| formula | symmetry | system | functional | result | lab value |
|---|---|---|---|---|---|
| hexagonal WO3 (tungsten oxide) | P6_322 | at the lattice parameters of TeO3 | PBEsol | median photon energy of the optical transitions 4.077 eV | - |
| YRh2GaSi | P4/nmm | - | MACE-MPA-0 (machine-learned potential) | incompressibility 129 GPa | - |
| tetragonal BaCaCo2Si2 (barium calcium cobalt silicide) | P4mm | - | PBEsol | ΔEf -0.5 eV atom⁻¹ | - |
| 1T-NbS2 | - | uniaxial [1-100] strain of +1.2% | OFR2 | near-Fermi-level density of states (DOS, window half-width ≈ 0.2 eV) 0.635 states/eV per atom; avg. Fermi velocity vF 4.271 10⁵ m/s | - |
| monoclinic BiSbSe3 | C2/m | - | LDA | volume 27 Å^3/atom | - |
| PbAl2ZrO6 | R32 | - | HSE06 | crystal density 7.149 g/cm^3; mean nearest-neighbor separation 1.969 Å; lattice parameter a 5.286 Å; unit cell dimension c 12.91 Å; avg. NN distance at the Pb site (12 neighbors) 2.673 Å | - |
| cubic Sc3GeN | Pm-3m | - | PBEsol | near-Fermi-level density of states (DOS, window half-width ≈ 0.2 eV) 0.568 states/eV per atom | - |
| hexagonal FeN3O3Br | P6_3mc | pressure: 2 GPa | rVV10 | volume 16 Å^3/atom | - |
| B2 CuPd | Pm-3m | - | mBEEF | volume 13 Å^3/atom | volume = 13.34 Å³/atom (diffraction) |
| orthorhombic AlGa6PSb6 | Imm2 | biaxially strained by -1% in the (001) plane | PET-OMat-S (machine-learned potential) | strain-induced change in total energy 1.466 meV per atom; mean in-plane stress σ∥ (positive = tensile) -0.831 GPa | - |
| LaNiSb | P63/mmc | - | r²SCAN | volume 24 Å^3/atom | - |
| tetragonal TaSiP | P4/nmm | - | SCAN | volume 15 Å^3/atom | - |
| hexagonal K3Ni2ZnF9 (potassium nickel zinc fluoride) | P6_3/mmc | - | PBE+U | highest spin moment of any atom 1.830 μB | - |
| Ca2GeO4 | Ama2 | - | HSE06+BSE | 589 nm refractive index with excitonic contributions included 1.928 | - |
| CuGePSe | R3m | - | HSE12 | near-Fermi-level density of states (DOS, window half-width ≈ 0.2 eV) 0.012 states/eV per atom | - |
| tetragonal FePtPdCo intermetallic | I-4m2 | - | PBEsol | ΔEf -0.1 eV atom⁻¹ | - |